Sr3SiO (No. 74), (100) biaxial strain, ε = -0.5%
functional: r2SCANh
calculated minimum vertical band gap: 0.741 eV
expt.: Sr3SiO (Pnma): optical gap 0.84 eV (from a Tauc plot for a direct gap, at room temperature, by diffuse reflectance, on a pressed powder)

Mg2Y3Al (No. 164)
functional: WC
volume: 25.1 A^3/atom

Hf2TaTiO8 (No. 21)
functional: LDA
remark: doubtful: it includes the strain energy of another functional's geometry
formation energy per atom: -3.67 eV per atom

Al6N4PAs (P3m1)
functional: r²SCAN
C33: 253.7 GPa
C44: 57.36 GPa
Poisson's ratio from the Hill-averaged bulk and shear moduli: 0.287
calculated Vickers hardness (empirical relation): 10.35 GPa
longitudinal sound speed in the polycrystalline material: 8.319 km/s
isotropic aggregate VS: 4.545 km/s

C8H6I4 (No. 2)
functional: r2SCAN+D4
remark: without LO-TO splitting
highest optical phonon frequency at Γ: 3182 cm-1

UAsS (No. 129)
functional: MACE-MPA-0 (machine-learned potential)
C44: 62.47 GPa
Poisson's ratio from the Hill-averaged bulk and shear moduli: 0.223
longitudinal sound speed in the polycrystalline material: 4.353 km/s
isotropic aggregate VS: 2.600 km/s
Debye temperature ΘD from the average sound velocity: 315.5 K

Ba3GeO (No. 221)
functional: PBEsol
remark: without LO-TO splitting
highest optical phonon frequency at Γ: 200 cm-1

Y2SnTe4 (No. 8), pressurized to 0.5 GPa
functional: TASK
calculated minimum vertical band gap: 1.349 eV

PdAl2 (Fm-3m), at 4 GPa
functional: r2SCAN+D3(BJ)-ATM
DOS near EF (about ±0.2 eV): 0.358 states/eV per atom
Fermi-surface average of vF: 11.21 10⁵ m/s

YOBr (No. 129)
functional: rev-vdW-DF2
volume: 20.2 A^3/atom

C4H12Pb (No. 62)
functional: LDA
remark: doubtful: the pseudopotential, basis or grid may have caused an error
calculated E_gap: 4.60 eV

V2Ta4C3N3 (P3m1)
functional: r2SCAN+rVV10
DOS near EF (about ±0.4 eV): 0.560 states/eV per atom

Mg6Zr3Sc5 (No. 38), Amm2 configuration, 25% heteroatomic pairs
functional: r²SCAN
volumetric mass density: 3.260 g/cm³
avg. NN distance rNN: 3.155 Å
a-axis length: 4.570 Å
b: 4.571 Å
cell parameter along the c axis: 31.42 Å

LuGaH4F2 (No. 139)
functional: vdW-DF
remark: doubtful
harmonic mean of the directional hole effective masses: 0.513 m0

Sr4MgSe5 (No. 139)
functional: TPSS
remark: doubtful: it includes the strain energy of another functional's geometry
formation energy per atom: -1.96 eV per atom

Ca2CdO3 (No. 164)
functional: LDA+U
calculated minimum vertical band gap: 2.666 eV

TlVF6 (No. 148)
functional: r²SCAN
Debye temperature ΘD from the average sound velocity: 136.7 K

ordered Na0.5K0.5InO (No. 8)
functional: MS-PBEl
remark: doubtful: it includes the strain energy of another functional's geometry
formation energy per atom: -1.00 eV per atom

V10NbW (C2/m), Immm order
functional: PET-MAD-S 1.6 (machine-learned potential)
volume: 14.2 A^3/atom

TiSiO4 (Pmmm), -3% biaxial strain in the (001) plane
functional: PBEsol
a-axis length: 2.714 Å
b: 6.073 Å
cell parameter along the c axis: 6.359 Å
volumetric mass density: 4.435 g/cm³
avg. NN distance rNN: 1.799 Å
shortest Ti–X distance (X in the first shell): 1.861 Å

RuCo2Ir2ZnGa2 (P4mm)
functional: PBEsol
magnetization M: 0.51 μ_B/atom

double perovskite Ba2NiMoO6
functional: r2SCAN+rVV10
volume: 12.9 A^3/atom
expt.: volume 13.03 Å³/atom (diffraction)

CsLiHg4Bi2 (P3m1)
functional: PBEsol
volume: 31.0 A^3/atom

HgGaSbTe (R3m)
functional: PBEsol
bulk modulus K: 46 GPa

ScPt5 (No. 191)
functional: r²SCAN
formation energy per atom: -0.54 eV per atom

Ag3CuBr8 (No. 166), pressurized to 4 GPa
functional: PBEsol
DOS near EF (about ±0.4 eV): 0.754 states/eV per atom

Ba4Ta2O9 (No. 176), under uniaxial strain of +1.2% in the [1-100] direction
functional: PET-MAD-S 1.6 (machine-learned potential)
volume: 17.8 A^3/atom
expt.: unstrained Ba4Ta2O9 (P63/m): volume 17.83 Å³/atom (diffraction)

InAs (P-6m2)
functional: PBEsol
DOS near EF (about ±0.2 eV): 0.527 states/eV per atom

ordered AgIn0.5Ga0.5O2 (No. 162)
functional: PBEsol
median photon energy of the optical transitions: 4.926 eV
energy relative to the ordered P-3m1 structure: -26.42 meV atom⁻¹

Ti2Pd2GaSb (No. 40), pressurized to 2.5 GPa
functional: HSE06
calculated minimum vertical band gap: 0.911 eV

Chevrel-phase UMo6S8, under biaxial strain of +3% in the (10-10) plane, other dimensions fixed
functional: PBEsol
DOS near EF (about ±0.4 eV): 0.602 states/eV per atom
spin polarization near the Fermi level: 65.17 %
energy difference ΔE with respect to the unstrained lattice: 25.70 meV atom⁻¹
mean in-plane stress σ∥ (positive = tensile): 7.247 GPa

beta-MoB, under uniaxial strain of +1.6% in the [010] direction
functional: r2SCAN+D3(BJ)-ATM
volume: 10.3 A^3/atom
expt.: unstrained MoB (I41/amd): volume 10.23 Å³/atom (diffraction)